DFT results

hcp Y in P63/mmc, (0001) surface
functional: DFT-r2SCAN
remark: on (0001)
barrier to splitting adsorbed N2 in r2SCAN: 0.08 eV
energy of N2's fragments side by side in r2SCAN: -6.38 eV

CaFe2O4-type strontium yttrate, pH: 7
functional: a Pourbaix diagram (r²SCAN, with tabulated energies of ions and oxides)
driving force to decompose in water at pH 7 and 1.23 V: 0.42 eV per atom
share of its atoms other than O and H that dissolve or leave as gas at pH 7 and 1.23 V: 100 %
volume of the solids with oxygen that it turns into at pH 7 and 1.23 V, over its own: 0.0

Ti3NbC2 in R-3m
functional: DFT-r2SCAN
surface energy of the lowest termination of the easiest face at the C-rich limit: 1.98 J/m²
work function of the lowest termination of the easiest face at the C-rich limit: 4.59 eV

tetraindium triselenide (In4Se3) in No. 58, (0 1 0) facet
functional: DFT-r2SCAN
remark: on (010), C next to In, H to Se
barrier to splitting gaseous CH4 in r2SCAN: 2.34 eV
energy of CH4's fragments side by side in r2SCAN: 2.23 eV
transition-state energy for splitting CH4 in r2SCAN: 2.34 eV